CrPd9Ta2 in P4/mmm, neutral v_Pd (site 2 of 4), 24-atom cell, from the pure elements / PBEsol / formation energy 2.52 eV
Se3TeZr2 in Cm, two-dimensional (2D) nanosheet, 2 layers / rVV10 / density of states within about 0.2 eV of the Fermi level 0.146 states/eV per atom
C in R-3m, S_C (site 1 of 2), 6.25% S / r2SCAN+rVV10 / lattice constant a 2.486 Å / mean distance from the doped site to its 3 nearest neighbours 1.707 Å / change in volume per atom 8.190 %
RhS8Sb3 in R-3m / LDA / density of states within about 0.4 eV of the Fermi level 0.424 states/eV per atom
Bi3Sb2Te2 in C2/m, (100) slab, 14.4 Å film / PBEsol / work function 4.13 eV
CoFe2Ni in R3m, (11-20) slab, 4.9 Å film / EAM (force field) (remark: doubtful: the cells may differ in a second way, such as a distortion that only some of them made, so their differences needn't come from the stated change) / surface energy 1.92 J/m²
Ag2MgSrZn2 in P-3m1, (11-20) slab, 6.8 Å film / PBEsol / surface energy 0.92 J/m²
D03 AlFe3, Ru_Al, 1 in 8 / PBEsol / lattice constant a 5.665 Å / mean distance from the doped site to its 8 nearest neighbours 2.439 Å / change in volume per atom 0.254 %
Ga2MgSe2Te2 in P1, neutral Mg_Ga (site 1 of 2), 35-atom cell, from the pure elements / HSE06 (remark: doubtful: it includes the strain energy of another functional's geometry) / formation energy 0.26 eV
scheelite-type LuVO4 in I41/a, Bi substituting for Lu, 1 in 8 / HISS / calculated widest gap near the Fermi level 4.420 eV / calculated gap between filled and empty levels 4.420 eV; vs experiment: undoped LuVO4 (I41/amd): band gap = 3.79 eV (normal-incidence reflectance maximum)
NaS2Sc in R-3m, (11-20) slab, 3.7 Å film / r2SCAN / electron affinity 2.88 eV
F2O4Pb2S in C2/c, (001) slab, 4.1 Å film / LDA / ionization energy 6.27 eV
Ag2Au5Mg in C2/m / HSE06 / density of states within about 0.4 eV of the Fermi level 0.237 states/eV per atom
Mg3O8V2 in Cmce, Cu_V, 1 in 4 / AM05+U / calculated gap between filled and empty levels 0.132 eV
Al2SiS in I-42d, (110) surface, 15.7 Å film / r2SCAN / calculated band gap 0.90 eV
P2WO8 in C2/m, Si substituting for P (site 2 of 2), 1 in 8 / HSE06 (remark: doubtful) / calculated widest gap near the Fermi level 2.260 eV
In6SSe7 in R-3m, middle pair / HSE06+D3(BJ) / density of states within about 0.4 eV of the Fermi level 0.149 states/eV per atom
Cu2SeSiTe2 in Cmc2_1 / HSE06 / calculated band gap 1.02 eV
NbWC2 in Imm2 / RPA@r2SCAN / energy of mixing from WC and NbC in the P-6m2 structure 14.65 meV/atom
chalcopyrite CdP2Sn in I-42d, Ta_Sn, 1 in 8 / r2SCAN / lattice constant a 5.919 Å / lattice constant c 11.58 Å / mean distance from the doped site to its 4 nearest neighbours 2.410 Å / change in volume per atom -0.584 %
I3IrTe6 in R-3c, Br_I, 1 in 12 / TPSSh / calculated widest gap near the Fermi level 1.486 eV / calculated gap between filled and empty levels 1.486 eV
SeTe3W2 in Pmc2_1, two-dimensional (2D) nanosheet, 1 layer / r2SCAN+rVV10 / formation energy -0.12 eV per atom
AsBa3Be3H3P2 in R3 / PBEsol / bulk modulus 62 GPa
Hf2CrN3 in I4/mmm, (001) surface, 13.1 Å film / MS-B86bl / calculated band gap 0.00 eV
La6Ge2Te3S in P-1, neutral La vacancy (next to 1 Ge, 2 S and 3 Te), 36-atom cell, from the pure elements / SevenNet-l3i5 (machine-learned potential) / formation energy 2.39 eV
CoFeTa4 in I422, neutral v_Co, 24-atom cell / HSE06 / density of states within about 0.4 eV of the Fermi level 0.762 states/eV per atom
delafossite AgAlO2 in R-3m, S substituting for O, 1 in 26 / HSE06 / calculated widest gap near the Fermi level 2.647 eV / calculated gap between filled and empty levels 2.647 eV; vs experiment: undoped AgAlO2 (3-layer polytype, R-3m): band gap = 3.2 eV (powder, diffuse reflectance)
As2GaIn5Sb4 in C2 / HISS / calculated smallest direct gap 0.377 eV / hole mass (harmonic mean over directions) 0.065 m_e
Al2Cu4InS4ScSe4 in C2 / PET-OMat-S (machine-learned potential) / elastic Debye temperature 278.5 K
Al4Ge2LaNi in R-3m, neutral v_Ge, 32-atom cell / r2SCAN / density of states within about 0.4 eV of the Fermi level 0.259 states/eV per atom
Sc3Au4 in I4/mmm / vdW-DF-cx (remark: doubtful: the average over energy may be far from the value at the Fermi level itself, and can even change the other way) / density of states within about 0.4 eV of the Fermi level 0.716 states/eV per atom
CuNi5 in P-6m2, (11-20) slab, 6.1 Å film / PBEsol / surface energy 2.56 J/m²